Simulation summary

HSE run on InBr [Fm-3m] finished: theoretical smallest direct gap = 1.937 eV [lab value: InBr (Cmcm): smallest direct gap 2.33 eV (2 K, polarised reflection)]